Computed values

Task: estimate the LDA result for the barium magnesium selenide BaMgSe₂ in R3̄m (remark: doubtful).
Answer: conduction-band effective mass 0.16 m_e

Q: What does PET-MAD-S 1.6+D3(BJ) (machine-learned potential) give for the yttrium scandium indium nitride Y₂Sc₃In₂N₇ in Imm2?
A: The mean atomic volume is 12.5 A^3/atom.

Task: estimate the PBE result for Al₂SbBi in Pm (Pm ordered phase, 56% dissimilar pairs) (remark: doubtful: it includes the strain energy of another functional's geometry).
Answer: formation energy -0.04 eV per atom

Q: What does PBEsol give for the tantalum vanadium phosphide TaVP₂ in Imm2?
A: The mean atomic volume is 14.3 A^3/atom.

Task: estimate the r2SCAN+D3(BJ) result for W₂SeTe₃ in Pm (-1.5% [010] uniaxial strain).
Answer: theoretical band gap Eg 0.00 eV

Task: estimate the SCAN result for the cadmium zinc telluride CdZnTe₂ in P3m1.
Answer: conduction-band effective mass 0.09 m_e

Q: What does PBEsol give for Co2PSb in P-6m2?
A: The average DOS within approximately ±0.2 eV of the Fermi level is 0.659 states/eV per atom and the average band velocity magnitude at EF is 4.489 10⁵ m/s.

Task: estimate the HSE06@PBE result for the tin bromide SnBr₂ in P4₂/mnm.
Answer: theoretical min. direct gap 2.374 eV
When SnBr2 (Pnma) is measured, the band gap is 3.5 eV (single crystal, 300 K, optical absorption).

Task: estimate the PBEsol result for the lead cadmium telluride Pb₅CdTe₆ in C2/m (-1% [100] uniaxial strain).
Answer: strain-induced change in total energy 0.410 meV per atom and σ (uniaxial, tension positive) -0.408 GPa

Q: What does r2SCAN give for the indium aluminum nitride InAlN₂ in P3m1?
A: The theoretical band gap Eg is 1.37 eV.
Experimentally, Al0.5In0.5N (alloy, wurtzite, P63mc) has an optical gap of 2.56 eV (film, sputtered on sapphire, degenerate n-type 10^20-10^21 cm-3, Burstein-Moss shifted).

Task: estimate the GW (G₀W₀@PBE) result for the scandium aluminum nitride ScAlN₂ in P6̄m2 ([11̄00], [0001] shear strain component = +4.5%).
Answer: theoretical band gap Eg 2.67 eV

Task: estimate the revPBE result for wurtzite CuCl (+1% equibiaxial strain in (0001)).
Answer: mean atomic volume 21.2 A^3/atom
In the lab, unstrained CuCl (P63mc) shows a volume of 21.25 Å³/atom (diffraction).

Task: estimate the LDA result for AlBNP in P3m1.
Answer: average DOS within approximately ±0.2 eV of the Fermi level 0.209 states/eV per atom

Q: What does HSE06 give for Ge₂Sb₂S₅ in Cm?
A: The theoretical min. direct gap is 0.831 eV.

Q: What does LDA give for Pb2ZrTiO6 in I4/m (+1.5% biaxial strain in the (001) plane)?
A: The theoretical min. direct gap is 2.075 eV.

Task: estimate the PET-OMat-S (machine-learned potential) result for PbGe5C2 in P3m1 (remark: doubtful: it includes the strain energy of another functional's geometry).
Answer: formation energy 0.61 eV per atom

Q: What does vdW-DF give for the indium aluminum antimonide InAl₂Sb₃ in Cm (Cm ordered phase, 50% dissimilar pairs) (remark: doubtful: it includes the strain energy of another functional's geometry)?
A: The formation energy is -0.23 eV per atom.

Q: What does optB88-vdW give for 4H-SnS₂?
A: The mean atomic volume is 23.5 A^3/atom.

Q: What does PW91 give for TaNbRu6 in P4/mmm (+1.5% uniaxial strain along [100], other dimensions held)?
A: The average DOS within approximately ±0.2 eV of the Fermi level is 1.191 states/eV per atom.

Q: What does LDA give for rutile NiF₂ in P4₂/mnm (+3% (001) biaxial strain, out-of-plane dimension fixed) (remark: doubtful; without LO-TO splitting)?
A: The maximum zone-center phonon frequency (no LO-TO splitting) is 396 1/cm.

Task: estimate the PBE+D3(BJ) result for the titanium bismuth oxide TiBiO₃ in R3̄.
Answer: min. optical phonon freq. at Γ (imag. as negative) 83.33 1/cm

Task: estimate the HSE06 result for the lanthanum scandium oxide LaScO₃ in P3m1.
Answer: theoretical min. direct gap 5.281 eV
Measurements on LaScO3 (Pnma) find a band gap of 6.0 eV (onset of optical conductivity).

Task: estimate the HSE06 result for Cd₃ZnS₃Se in Pm (+0.75% [010] uniaxial strain).
Answer: theoretical min. direct gap 2.243 eV

Q: What does r2SCAN0 give for Ga₄Al₂P₃Sb₃ in Pm?
A: The theoretical min. direct gap is 1.183 eV.

Q: What does PBEsol give for GaAlAs2 in Cm (+1.5% uniaxial strain along [100])?
A: The strain-induced change in total energy is 1.948 meV per atom and the σ (uniaxial, tension positive) is 1.841 GPa.

Task: estimate the r2SCAN result for the zirconium tantalum tungsten silicide ZrTaW₂Si₈ in C222 (-1% [100] uniaxial strain).
Answer: average DOS within approximately ±0.4 eV of the Fermi level 0.322 states/eV per atom

Task: estimate the MACE-MPA-0 (machine-learned potential) result for SnSiO₄ in Cmmm (remark: without LO-TO splitting).
Answer: maximum zone-center phonon frequency (no LO-TO splitting) 816 1/cm

Q: What does rev-vdW-DF2 give for WReS4 in P-6m2?
A: The average DOS within approximately ±0.2 eV of the Fermi level is 0.547 states/eV per atom, the spin polarization near the Fermi level is 15.14 % and the largest single-site spin moment (m_max) is 0.396 μB.

Q: What does PET-OMat-S (machine-learned potential) give for NaNbO₂S in P4/mmm?
A: The stiffness matrix element C44 is 41.82 GPa, the Poisson's ratio (Hill) is 0.259, the isotropic aggregate VP is 7.798 km s⁻¹, the vt (polycrystal) is 4.450 km s⁻¹ and the Debye temperature from elastic constants is 585.5 K.

Task: estimate the PBE result for LiFeS₂O₈ in C2/m (+1.5% equibiaxial strain in (100)).
Answer: theoretical band gap Eg 0.71 eV

Task: estimate the MACE-MPA-0 (machine-learned potential) result for SmTiO₂S in P4/mmm.
Answer: compression modulus 148 GPa

Q: What does PBEsol give for Ruddlesden-Popper Sr₂MoO₄ (+3% (001) biaxial strain, out-of-plane dimension fixed) (remark: doubtful)?
A: The strain-induced change in total energy is 26.43 meV per atom.